crystal & symmetry & case & theory & remark & theoretical bandgap energy [eV] & expt. \\
\hline
TaRuCoAl intermetallic & P4mm & - & PBEsol & - & 0.0 & - \\
Heusler LuCu2In & Fm-3m & - & TM & - & 0.0 & - \\
wulfenite (PbMoO4) & I41/a & - & r²SCAN+rVV10+SOC & - & 2.8 & - \\
Be4IrAl & F-43m & - & CAM-B3LYP & - & 3.5 & - \\
TaPt2S3Se3 & P3m1 & - & HSE12s & - & 0.0 & - \\
KBiF4 & P4/mmm & - & M11-L & - & 3.4 & - \\
barium magnesium nitride BaMg$_2$N$_2$ & P-3m1 & at a pressure of 12 GPa & PBEsol & - & 0.8 & - \\
ordered In$_{0.25}$Ga$_{0.75}$Te$_{0.5}$Se$_{0.5}$ & R3m & +1% equibiaxial strain in (0001), other strain components zero & HSE06+D3(BJ) & - & 0.7 & - \\
Sr2Zn3 & P-3m1 & - & LDA (VWN) & - & 0.0 & - \\
CaS & P63/mmc & +1% uniaxial strain along [11-20] & HSE06 & - & 3.6 & unstrained CaS (Fm-3m): band gap 4.43 eV (roughly, an indirect gap between Γ and X, at an unstated temperature) \\
scandium gallium nitride Sc$_2$GaN$_3$ & Immm & - & B3LYP & - & 2.4 & - \\
ordered Cs$_2$Se$_{0.5}$S$_{2.5}$ & Cm & - & HSE06 & - & 2.3 & - \\
CaHfV2O8 & I-4m2 & - & DD-r²SCANH+SOC & - & 5.0 & - \\
RbBrF$_2$ & P6$_3$/mmc & [0001], [1-100] shear strain component = +0.75% & HSE06 & - & 4.6 & - \\
AlBNAs & R3m & - & revM11 & - & 5.6 & - \\
ordered Zr$_{0.25}$Ti$_{0.75}$Si & Pm & - & HSEsol & - & 0.0 & - \\
Zn$_3$PCl$_2$I & Pm & - & GLLB-SC & - & 3.1 & - \\
YZrLi$_2$ intermetallic & Fm-3m & - & HISS & - & 0.0 & - \\
YZr2 & R-3m & - & HISS+SOC & - & 0.0 & - \\
LuCsSSe & R3m & - & HSE06 & - & 2.9 & - \\
cubic CaF$_2$ & - & uniaxial [110] strain of -0.75% & PBEsol & - & 7.3 & unstrained CaF2 (Fm-3m): band gap 11.8 eV \\
CaCdAgIn intermetallic & F-43m & - & HSE06 & - & 0.0 & - \\
sodium lithium oxide NaLiO & F-43m & - & HSE06 & - & 4.6 & - \\
potassium copper antimonide K$_5$CuSb$_2$ & R-3m & - & HSE06 & - & 1.4 & - \\
niobium iron phosphide NbFeP & F-43m & - & DD-RSH-CAM & - & 1.1 & - \\
ordered Cd$_{0.5}$Zn$_{0.5}$S$_{0.5}$Se$_{0.5}$ & P6$_3$mc & - & M05-2X & - & 4.5 & Cd0.5Zn0.5S0.5Se0.5 (wurtzite, P63mc): band gap 2.43 eV (film, 300 K, optical transmission) \\
ruthenium oxide RuO$_4$ & C2/c & - & r²SCAN+D3(BJ) & - & 2.7 & - \\
zinc indium selenide ZnIn$_2$Se$_4$ & P-42m & +1% (001) biaxial strain & HSE06 & - & 1.8 & unstrained ZnIn2Se4 (defect chalcopyrite, I-4): band gap 1.82 eV (298 K) \\
SrBrCl & P4/nmm & 1/1 superlattice & rSCAN & - & 4.7 & - \\
LaPtBi intermetallic & F-43m & constrained to the ScPtBi lattice & PBEsol & doubtful: two programs disagree under PBEsol & 0.5 & - \\
NaMoTl2F6 & Fm-3m & -1% biaxial strain in the (111) plane & evGW@r²SCAN & - & 4.5 & - \\
Ti3Se4Te2 & P3m1 & on the lattice of Hf3Se4Te2 & optPBE-vdW & - & 0.0 & - \\